Computed values

In6S4Se2Te3 in No. 8
functional: rev-vdW-DF2
V/N: 27.3 Å^3/atom

Ge in P63/mmc
functional: GGA-PBEsol
near-Fermi-level density of states (DOS, window half-width ≈ 0.2 eV): 0.449 states/eV per atom
average Fermi velocity: 12.54 10⁵ m/s

Mg2GeTe4 in I-42m, on the lattice of Mg2SiTe4
functional: RS-DDH
theoretical minimum direct band gap: 2.309 eV

D019 Ni3Sn, at 8 GPa
functional: GGA-PBEsol
V/N: 12.0 Å^3/atom
lab value: Ni3Sn (P63/mmc) at ambient pressure: volume 12.89 Å³/atom (diffraction)

Mg3Cd2ZnSe6 in No. 156
functional: r²SCAN
V/N: 26.5 Å^3/atom

ScNi2Zn in P4/mmm, on the lattice of TiNi2Zn
functional: LDA
compression modulus: 218 GPa

Cd6S2SeTe3 in No. 156
functional: LDA
remark: doubtful: it includes the strain energy of another functional's geometry
enthalpy of formation: -0.43 eV per atom

Ba3Fe2PbO9 in No. 164
functional: BLYP
remark: not the ground state
near-Fermi-level density of states (DOS, window half-width ≈ 0.4 eV): 0.239 states/eV per atom
spin polarization near the Fermi level: -15.72 %
highest spin magnetic moment among all atomic sites: 3.071 μB

Nb2TiGeC4 in No. 156
functional: GGA-PBEsol
elastic stiffness coefficient c33: 180.2 GPa
elastic stiffness coefficient c44: 61.99 GPa
Poisson's ratio νH in the Hill approximation: 0.381
longitudinal wave velocity of the polycrystalline aggregate: 6.591 km s⁻¹
S-wave velocity of the polycrystalline material: 2.888 km s⁻¹
elastic-constant Debye temperature TD: 411.4 K

Sr2SiO4 (strontium orthosilicate) in No. 139
functional: RPA@r2SCAN
enthalpy of formation: -3.13 eV per atom
lab value: Sr2SiO4 (orthorhombic, Pnma): formation enthalpy -2305 kJ/mol (298 K)

Cu2AlGaO4 in R-3m
functional: MACE-MPA-0+D3(BJ) (machine-learned potential)
polycrystalline shear modulus in the Voigt-Reuss-Hill approximation: 65.41 GPa
modulus of elasticity (Hill average): 173.0 GPa
elastic stiffness coefficient c11: 247.7 GPa
elastic stiffness coefficient c12: 84.64 GPa
elastic stiffness coefficient c13: 94.91 GPa
elastic stiffness coefficient c33: 480.2 GPa

Ge3SnSeTe3 in No. 160
functional: optB88-vdW
hole eff. mass (directional harmonic avg.): 0.237 m_0

Cs2LiNF6 in Fm-3m, at 6 GPa
functional: HSE06
theoretical minimum direct band gap: 4.368 eV

merenskyite (palladium ditelluride), +3% biaxial strain in the (10-10) plane
functional: GGA-PBEsol
theoretical band-gap energy: 0.00 eV
lab value: unstrained PdTe2 (P-3m1): band gap 0 eV (a metal, no gap)

TaPd8 in No. 139
functional: GGA-PBEsol
elastic stiffness coefficient c33: 272.5 GPa
elastic stiffness coefficient c44: 109.6 GPa
Poisson's ratio νH in the Hill approximation: 0.343
longitudinal wave velocity of the polycrystalline aggregate: 4.945 km s⁻¹
S-wave velocity of the polycrystalline material: 2.417 km s⁻¹
elastic-constant Debye temperature TD: 329.9 K

powellite (calcium molybdate), +2.25% shear strain between [110] and [001]
functional: GGA-PBEsol
remark: doubtful
hole eff. mass (directional harmonic avg.): 2.090 m_0